Calculated properties

Compound  Symmetry  Method  V/N [Å³ per atom]  measured
Cd3Sn3BiAs2Sb3  Cm, No. 8  r2SCAN  33  -
CaBi2ZrO6  R-3, No. 148  optB88-vdW  15  -
AgGaSTe  I212121  r2SCAN  26  -
Mg2Li  C2/c, No. 15  LDA  20  -
ZnCuAl  Ama2, No. 40  r2SCAN+SOC  13  -
InGaAl2N4  Amm2  r2SCAN  12  -
delafossite AgAlO2  R-3m, No. 166  HSE06  11  AgAlO2 (P63/mmc): volume 11.09 Å³/atom (diffraction)
HfZr3Ga4  Cm, No. 8  r2SCAN+SOC  19  -